DFT results

formula, symmetry, method, bulk modulus B_0 [GPa], experimental value
Mn3Ta, P3m1, r²SCAN+rVV10, 114, -
Al2Mn, P4/mmm, r²SCAN, 92, -
Pd3Se4, R-3m, r²SCAN+rVV10, 67, -
PdRh2Se4, Fd-3m, r²SCAN+rVV10, 114, -
VRb2O3, Cmcm, r²SCAN+U, 58, -
TiRb2TeO6, R3, r²SCAN, 70, -
Fe2MnGe3, Cmmm, r²SCAN, 106, -
lepidocrocite (FeO2H), Cmcm, r²SCAN+U, 168, FeO2H (Pnma): bulk modulus 111 GPa (compression to 24.5 GPa at room temperature)
Ir2CaO6, P-31m, r²SCAN, 112, -
Al4FeY2Ge2, I4/mmm, r²SCAN, 92, -
Cd5Au, P-62m, r²SCAN, 58, -
HfGd2S5, Pnma, r²SCAN, 89, -
ZnN6, P2_1/c, r²SCAN+rVV10, 29, -
AlMgLi4, Immm, r²SCAN+rVV10, 28, -
ZnPd4Si, Pmc2_1, r²SCAN, 162, -
Al2Mg6Sr, P4/mmm, r²SCAN+rVV10, 41, -
CrGaO3, R-3, r²SCAN, 235, -
Pd9WMg2, P4/mmm, r²SCAN, 163, -
L12 Al3Sc, -, GGA-PBEsol, 92, "bulk modulus 99 GPa (L1_2, 298 K)"
GaInZnO4, R3m, r²SCAN, 181, -
BeW3TaB3, Pmm2, r²SCAN, 321, -
Ta2ZrC3, Immm, r²SCAN, 302, -
In3Sc10Sb3, P-62m, r²SCAN, 75, -
Zn2SrAs2, Pnma, r²SCAN, 60, -
InPrS2, R-3m, r²SCAN+rVV10, 44, -
Pt5YAs, P4/mmm, r²SCAN, 192, -
TaVI6, R3, r²SCAN, 8, -
CsCl-type GaNi, -, DFT-LDA, 194, -
apatite-type Re3Ba5O15I, -, r²SCAN+rVV10, 62, -
Sc3Rh3SiP2, P-62m, r²SCAN, 174, -
CuZr5Sb3, P6_3/mcm, r²SCAN, 124, -
KLaCr2O8, P21/c, r²SCAN+U, 42, -